DFT results

| compound | symmetry | case | functional | remark | result | experimental value |
|---|---|---|---|---|---|---|
| rhombohedral Cr2CdGeO6 | R3, #146 | - | DFT-r2SCAN | - | cell volume per atom 10.4 A^3/atom | - |
| orthorhombic ScB2C | Pmma, #51 | - | PET-OMat-S (machine-learned potential) | without LO-TO splitting | highest phonon wavenumber at q = 0 (without LO–TO splitting) 1361 cm^-1 | - |
| triclinic C4H10N4Se2 | P-1, #2 | pressure: 4 GPa | vdW-DF2 | - | electron effective mass 2.26 mₑ | - |
| cubic PdCr3 | Pm-3n, #223 | - | DFT (LDA) | doubtful: it includes the strain energy of another functional's geometry | formation enthalpy 0.20 eV/atom | - |
| La2GeI2 | R-3m | at 2 GPa | DFT-HSE06 | - | calculated Eg (direct) 0.652 eV | - |
| hexagonal Ba9Te2SeC9 | P-62m, #189 | - | DFT-HSE06 | - | calculated Eg (direct) 1.640 eV | - |
| tetragonal CoIrSi | P4/nmm, #129 | - | DFT-r2SCAN | - | electronic density of states near the Fermi level (within about 0.2 eV) 0.993 states/eV per atom; G_Hill 99.62 GPa; aggregate Young's modulus Y (VRH) 266.6 GPa; C11 380.1 GPa; C12 212.8 GPa; C13 196.0 GPa | - |
| hexagonal PdCo3 | P63/mmc, #194 | ferromagnetic order | MS2 | - | calculated energy gap 0.00 eV | - |
| Hg7O3Cl2 | Pbcm | +2% biaxial strain in the (001) plane | DFT-HSE06 | - | cell volume per atom 23.9 A^3/atom | unstrained Hg7O3Cl2 (Pbcm): volume = 22.02 Å³/atom (diffraction) |
| rhombohedral Zn2HgCd2Te5 | R3m, #160 | R3m-type order, 30% pairs of dissimilar atoms | PET-OMat-S (machine-learned potential) | - | C44 13.90 GPa; maximum zone-centre vibrational frequency of the computational cell 175.1 cm^-1; energy per atom referenced to the R3m-ordered phase with 20% unlike pairs -0.496 meV/atom; Hill-averaged Poisson ratio 0.315; longitudinal wave velocity of the polycrystalline aggregate 3.118 km s⁻¹; speed of sound (shear waves, polycrystal) 1.621 km s⁻¹ | - |
| Cs2SnCl4I2 | I4/mmm | - | DFT-PBEsol | - | cell volume per atom 34.9 A^3/atom | - |
| anosovite-type Ta3N5 | - | sheared by +4.5% between the [001] and [010] axes | DFT-r2SCAN | - | electron effective mass 0.47 mₑ | - |
| Ga2TeSe | P63mc | -0.8% biaxial strain in the (0001) plane | PET-OMat-S+D3(BJ) (machine-learned potential) | without LO-TO splitting | highest phonon wavenumber at q = 0 (without LO–TO splitting) 289 cm^-1 | - |
| C2N4O4Te3 | C2/c | - | HSEsol | - | calculated energy gap 1.27 eV | - |
| monoclinic ordered Al1.5Ga0.5Se3 | Cm, #8 | biaxial ε∥ = -1.5%, (001) plane | DFT-r2SCAN | - | cell volume per atom 27.2 A^3/atom | - |
| Cs2BaSrTe2F2 | P4mm | - | DFT-HSE06 | - | cell volume per atom 33.3 A^3/atom | - |
| monoclinic Sn2Li4S5O | Cm, #8 | - | DFT-HSE06 | - | calculated energy gap 1.77 eV | - |
| rhombohedral SnPbO3 | R-3, #148 | +1.5% uniaxial strain parallel to [1-100] | DFT-r2SCAN | - | lattice parameter along the a axis 5.504 angstrom; lattice constant c 19.79 angstrom; density ρ 7.246 g/cm^3; mean nearest-neighbour distance 2.111 angstrom; minimum distance from Pb to its nearest neighbors 2.270 angstrom; distance from lead to the furthest atom in its first coordination sphere 2.280 angstrom | unstrained SnPbO3 (phase not stated): density = 8.1 g/cm³ |
| orthorhombic ordered W0.75Mo0.25S2 | Imm2, #44 | - | r2SCAN+D3(BJ) | - | distance from tungsten to the furthest atom in its first coordination sphere 2.405 angstrom | - |
| tetragonal SnInMgSb | P4mm, #99 | +1.5% uniaxial strain parallel to [001] | WC | doubtful | electronic density of states near the Fermi level (within about 0.2 eV) 0.406 states/eV per atom; average vF 9.282 10⁵ m/s | - |
| orthorhombic NiCo3Ta2Si4 | C222, #21 | - | DFT-PBEsol | - | formation enthalpy -0.56 eV/atom | - |
| tetragonal Al2NiCo | P4/mmm, #123 | - | DFT-PBEsol | - | electronic density of states near the Fermi level (within about 0.2 eV) 0.588 states/eV per atom; average vF 3.562 10⁵ m/s | - |
| monoclinic PtPd2Y3Li3Si3 | Cm, #8 | Cm ordering | PET-OMAD-S (machine-learned potential) | - | formation enthalpy -0.75 eV/atom | - |
| Co6Sn5Al | Cmmm | +2.4% biaxial strain in the (010) plane | DFT-r2SCAN | - | calculated energy gap 0.00 eV | - |
| VNi7Ge2 | I4/mmm | at 6 GPa | TASK | - | calculated energy gap 0.00 eV | - |
| Mn4GaSi3 | R3 | - | DFT-r2SCAN | - | density ρ 6.249 g/cm^3; mean nearest-neighbour distance 2.372 angstrom; lattice parameter along the a axis 6.501 angstrom; lattice constant c 8.141 angstrom; average nearest-neighbor distance at the 13-coordinate Si site 2.657 angstrom | - |
| orthorhombic Pb2AcNaS4 | F222, #22 | - | DFT-PBEsol | - | configurational energy (I4/mmm ordering taken as zero) 18.98 meV/atom | - |
| KTlCl4 | I41/a | +4.5% biaxial strain in the (100) plane, other dimensions held | DFT-PBEsol | - | strain energy per atom 7.709 meV/atom; average in-plane stress (σxx + σyy)/2 (tensile > 0) 0.891 GPa | - |
| Mn2N | P-31m | - | DFT (LDA) | - | electronic density of states near the Fermi level (within about 0.2 eV) 0.881 states/eV per atom; degree of spin polarisation around EF 10.16 %; highest spin moment of any atom 1.773 μ_B | Mn2N (orthorhombic, Pbcn): ordered moment = 1.6 μB (for Mn, 120 K) |
| Ni3Sb | P63/mmc | - | DFT-r2SCAN | - | formation enthalpy -0.08 eV/atom | Ni3Sb (δ, Pmmn): formation enthalpy = -75.3 kJ/mol, or -0.195 eV/atom |
| ilmenite-type NbLiO3 | R-3, #148 | sheared by +1.8% between the [1-100] and [0001] axes | SevenNet-0 (machine-learned potential) | - | strain energy per atom 0.221 meV/atom; stress in shear 0.330 GPa | - |
| tetragonal CuPd2Ta | I4/mmm, #139 | - | PET-OMat-S (machine-learned potential) | - | bulk modulus 214 GPa | - |